First-principles data

C36 Laves phase TiCr2 / r²SCAN / mean atomic volume 13.2 Å³ per atom [observed: volume = 14.05 Å³/atom (diffraction)]